Simulation summary

[hybrid DFT (HSE06)] Rb2As2SSe3 (P1, #1), Sn_As center (site 1 of 2), 1 out of 8: calculated widest gap near the Fermi level = 1.091 eV, calculated gap between filled and empty levels = 1.044 eV, net spin moment of the cell = 1 μB, largest spin moment on one atom = 0.178 μB
[hybrid DFT (HSE06)] Ga2S2Te (I41md), Ca substituting for Ga, 25% Ca: calculated widest gap near the Fermi level = 1.228 eV, calculated gap between filled and empty levels = 1.089 eV, net spin moment of the cell = 1 μB, largest spin moment on one atom = 0.383 μB
[HSE06+D3(BJ)] tetradymite-type Bi2Te2Se (R-3m, #166), As_Bi center, 1 out of 14: calculated widest gap near the Fermi level = 0.528 eV, calculated gap between filled and empty levels = 0.528 eV [measured: undoped Bi2Te2Se (tetradymite, rhombohedral, R-3m): band gap 0.26 eV (powder, 300 K, diffuse reflectance FT-IR)]
[HSE06+D3(BJ)] Hf2Sn2S3Se5 (P3m1, #156): calculated widest gap near the Fermi level = 1.124 eV, calculated gap between filled and empty levels = 1.124 eV
[AM05] K2Li2PbO4 (C2/m) (remark: doubtful): calculated widest gap near the Fermi level = 1.814 eV
[hybrid DFT (HSE06)] BaNiO3 (barium nickelate) (P63mc, #186), Zr_Ba center, 1 out of 6: calculated widest gap near the Fermi level = 2.135 eV, calculated gap between filled and empty levels = 0.281 eV, net spin moment of the cell = 2 μB, largest spin moment on one atom = 0.793 μB
[hybrid DFT (HSE06)] zincblende beryllia, S_O center, 1 out of 27: calculated widest gap near the Fermi level = 6.966 eV, calculated gap between filled and empty levels = 6.966 eV [measured: undoped BeO (wurtzite, P63mc): band gap 10.6 eV]
[DFT (r2SCAN)] PbBiVO5 (P-1), neutral Bi-on-V antisite, 32-atom cell: calculated widest gap near the Fermi level = 1.730 eV, calculated gap between filled and empty levels = 1.730 eV
[hybrid DFT (HSE06)] Sn2GeSi9 (Pmm2): calculated widest gap near the Fermi level = 0.499 eV, calculated gap between filled and empty levels = 0.499 eV
[DSH] potassium tantalum nitride (KTaN2) (I-42d, #122), C_N center, 1 out of 16 (remark: doubtful): calculated widest gap near the Fermi level = 1.786 eV [measured: undoped KTaN2 (Pbca): band gap 2.5 eV (powder, diffuse reflectance)]
[rSCAN] 6H-zinc(II) sulfide: calculated widest gap near the Fermi level = 2.725 eV, calculated gap between filled and empty levels = 2.725 eV [measured: band gap 3.84 eV (6H)]
[vdW-DF3-opt1] Ag8Cu8Ti4SeS15 (Cm): calculated widest gap near the Fermi level = 1.243 eV, calculated gap between filled and empty levels = 1.243 eV
[DFT (LDA)] Li5PS4Cl2 (Amm2, #38), Bi_S center (4-fold site), Bi doping level: 6.25%: calculated widest gap near the Fermi level = 1.037 eV, calculated gap between filled and empty levels = 0.027 eV
[DFT (LDA)] rubidium scandium telluride (RbScTe2) (R-3m, #166), Bi_Te center, 1 out of 14: calculated widest gap near the Fermi level = 0.547 eV, calculated gap between filled and empty levels = 0.000 eV
[HISS] gallium aluminum nitride (Ga4Al3N7) (Cm, #8), Mn_Al center (site 2 of 3), Mn doping level: 11.1%: calculated widest gap near the Fermi level = 2.340 eV, calculated gap between filled and empty levels = 2.340 eV, net spin moment of the cell = 4 μB, largest spin moment on one atom = 3.446 μB
[hybrid DFT (HSE06)] NaVO2F2 (P21, #4), Ti_V center, 1 out of 4: calculated widest gap near the Fermi level = 3.176 eV, calculated gap between filled and empty levels = 3.176 eV, net spin moment of the cell = 1 μB, largest spin moment on one atom = 0.815 μB
[B1WC] tin tungsten molybdenum sulfide (Sn2WMoS8) (P3m1, #156), S_Sn (q = 0) center (site 1 of 2), supercell of 36 atoms: calculated widest gap near the Fermi level = 0.521 eV, calculated gap between filled and empty levels = 0.521 eV
[revM11] eulytite (bismuth orthosilicate): calculated widest gap near the Fermi level = 10.43 eV, calculated gap between filled and empty levels = 10.43 eV [measured: optical gap 4.35 eV (single crystal, transmission cut-off wavelength)]
[hybrid DFT (HSE06)] lanthanum yttrium thallium sulfide (LaYTl2S4) (P2/m, #10), Se_S center (next to 2 La, 3 Tl and 1 Y), 1 out of 16: calculated widest gap near the Fermi level = 2.209 eV, calculated gap between filled and empty levels = 2.209 eV
[hybrid DFT (HSE06)] Sb4STe5, sheet: calculated widest gap near the Fermi level = 1.088 eV, calculated gap between filled and empty levels = 1.088 eV
[hybrid DFT (HSE06)] BaBePH (P3m1, #156), Ga_Be center, 1 out of 9: calculated widest gap near the Fermi level = 1.500 eV, calculated gap between filled and empty levels = 0.000 eV
[DD-RSH-CAM] zirconium titanium oxide (Zr3TiO8) (Cmmm, #65), Hf_Zr center (site 1 of 2), 1 out of 6: calculated widest gap near the Fermi level = 5.393 eV, calculated gap between filled and empty levels = 5.393 eV
[hybrid DFT (HSE06)] Li4Mn2Br7Cl (Imm2, #44), middle dopant–dopant configuration: calculated widest gap near the Fermi level = 4.419 eV, calculated gap between filled and empty levels = 4.419 eV, net spin moment of the cell = 20 μB, largest spin moment on one atom = 4.657 μB, interaction energy of the pair (negative for attraction) = -0.013 eV
[DFT (r2SCAN)] InAl3P3As (C2), neutral In vacancy, 48-atom cell: calculated widest gap near the Fermi level = 0.731 eV, calculated gap between filled and empty levels = 0.000 eV